Simulation summary

formula & symmetry & system & functional & remark & result & lab value \\
\hline
cubic strontium boride (SrB$_6$) & Pm$\bar{3}$m, #221 & - & revPBE+U & - & volume 10.8 Å³ per atom & - \\
orthorhombic CuBiSeCl$_2$ & Cmcm, #63 & +2.4% equibiaxial strain in (001) & r2SCAN+D4 & - & computed band gap 0.85 eV & unstrained CuBiSeCl2 (Pnma): band gap 1.33 eV (powder, 300 K, diffuse reflectance) \\
tetragonal GeSi$_9$ & I$\bar{4}$m2, #119 & with the lattice vectors of SnSi$_9$ & GGA-PBEsol & - & computed smallest direct gap 0.489 eV & - \\
tetragonal YAu$_2$Si$_2$ & I4/mmm, #139 & - & MACE-MPA-0 (machine-learned potential) & - & formation energy -0.56 eV per atom & - \\
tetragonal TiAg & P4/nmm, #129 & - & GGA-PBEsol & - & density 7.892 g/cm³; mean distance to the nearest neighbour 2.750 Å; lattice constant a 3.228 Å; lattice constant c 6.290 Å; mean distance from the Ag site to its 9 nearest neighbours 2.814 Å & a = 4.11 Å (tP4) \\
hexagonal SiGe & P6$_3$mc, #186 & -3% equibiaxial strain in (11$\bar{2}$0) & GFN1-xTB (tight binding) & - & volume 22.3 Å³ per atom & - \\
hexagonal TiCoGe & P$\bar{6}$2m, #189 & +0.8% equibiaxial strain in (0001) & GGA-PBEsol & - & volume 13.4 Å³ per atom & - \\
tetragonal Ca$_2$BiNbO$_6$ & P4/mmm, #123 & - & revPBE & - & computed band gap 0.00 eV & - \\
CsCl-type LiMg & - & under an applied pressure of 3 GPa & r²SCAN & without LO-TO splitting & highest zone-center phonon frequency 369 cm⁻¹ & - \\
tetragonal Pb$_3$Zr$_2$SnO$_9$ & P4/mmm, #123 & under an applied pressure of 4 GPa & r²SCAN & doubtful & mean electron effective mass 0.29 electron masses & - \\
Hf3ZrN4 & Imm2 & +2% uniaxial strain along [010] & TPSS & - & density of states within about 0.2 eV of the Fermi level 0.268 states/eV per atom & - \\
Hf4Nb & P-3m1 & at 1 GPa & DFT-LDA & - & change in volume -0.775 % & - \\
wurtzite cuprous hydride & - & - & PBE+D3(BJ) & - & bulk modulus 127 GPa & bulk modulus 72 GPa (wurtzite, powder, equation of state from earlier experiment) \\
orthorhombic K$_4$MgFe$_3$F$_{12}$ & Cmmm, #65 & - & PBE+U & - & formation energy -3.00 eV per atom & - \\
monoclinic FeCoNi$_2$B$_4$ & Pm, #6 & uniaxial strain ε = -2.4% along [100] & GGA-PBE & - & lattice constant a 3.832 Å; lattice constant b 3.017 Å; lattice constant c 5.439 Å; density 7.275 g/cm³; mean distance to the nearest neighbour 1.937 Å; shortest distance from B to its first shell of neighbours 1.787 Å & - \\
hcp zinc metal & - & - & LAK & - & density of states within about 0.2 eV of the Fermi level 0.212 states/eV per atom & - \\
tetragonal GaPSe$_4$ & I$\bar{4}$, #82 & - & GGA-PBE & - & hole mass (harmonic mean over directions) 0.745 m_e & - \\
orthorhombic AuCu & Amm2, #38 & - & GGA-PBEsol & - & density of states within about 0.2 eV of the Fermi level 0.256 states/eV per atom; mean Fermi velocity 11.55 10⁵ m/s & - \\
orthorhombic ditantalum pentoxide (Ta$_2$O$_5$) & Pmmn, #59 & - & SevenNet-0+D3(BJ) (machine-learned potential) & doubtful & volume 14.0 Å³ per atom & Ta2O5 (Pmmm): volume 12.73 Å³/atom (diffraction) \\
SrSnZr2O6 & P4/mmm & at 4 GPa & GGA-PBE & - & volume 14.3 Å³ per atom & - \\
rhombohedral HfSiC$_2$ & R3m, #160 & - & PET-OMat-S (machine-learned potential) & - & shear modulus (Hill average) 53.35 GPa; Young's modulus (Hill average) 144.0 GPa; elastic constant C11 272.7 GPa; elastic constant C12 85.85 GPa; elastic constant C13 95.72 GPa; elastic constant C33 343.9 GPa & - \\
omega-titanium & - & under an applied pressure of 2 GPa & GGA-PBE & - & density of states within about 0.2 eV of the Fermi level 0.966 states/eV per atom; mean Fermi velocity 2.258 10⁵ m/s & - \\
rock salt sodium hydride & - & +2% equibiaxial strain in (001) & PBE+D3(BJ) & doubtful; without LO-TO splitting & highest zone-center phonon frequency 651 cm⁻¹ & unstrained NaH (Fm-3m): highest zone-centre phonon 500.3 cm⁻¹ (powder, zone-centre TO phonon) \\
trigonal In$_4$Se$_3$S & P3m1, #156 & - & PBE+D3(BJ) & - & lowest optical phonon at the zone centre (negative if imaginary) 17.80 cm⁻¹ & - \\
orthorhombic IrPtGe$_2$ & Pmn2$_1$, #31 & under an applied pressure of 9 GPa & TPSS & - & density of states within about 0.2 eV of the Fermi level 0.139 states/eV per atom & - \\
monoclinic Zn$_3$In$_2$Si$_3$N$_8$ & Pm, #6 & - & DFT-LDA & - & mean electron effective mass 0.25 electron masses & - \\
hexagonal InSc$_3$N$_4$ & P$\bar{6}$m2, #187 & +1.5% [11$\bar{2}$0]/[0001] shear strain & MACE-MPA-0 (machine-learned potential) & - & energy relative to the unstrained cell 1.011 meV/atom; shear stress 1.568 GPa & - \\
TaReS4 & P-6m2 & - & PET-OMat-S (machine-learned potential) & doubtful: it includes the strain energy of another functional's geometry & formation energy -0.64 eV per atom & - \\
trigonal MgZn$_5$O$_6$ & P31m, #157 & -0.75% equibiaxial strain in (0001) & optB88-vdW & - & mean electron effective mass 0.19 electron masses & - \\
tetragonal barium indium niobate (Ba$_2$InNbO$_6$) & P4/mmm, #123 & - & r²SCAN & - & volume 14.5 Å³ per atom & - \\
orthorhombic Ga$_2$AlAs$_3$ & Imm2, #44 & - & GGA-PBEsol & - & lattice constant a 4.013 Å; lattice constant b 12.03 Å; lattice constant c 5.661 Å; density 4.755 g/cm³; mean distance to the nearest neighbour 2.452 Å; shortest distance from Al to its first shell of neighbours 2.455 Å & - \\
cubic Fe$_3$NiSi & P2$_1$3, #198 & +3.6% (001) biaxial strain, out-of-plane dimension fixed & GGA-PBEsol & doubtful & energy relative to the unstrained cell 36.15 meV/atom & - \\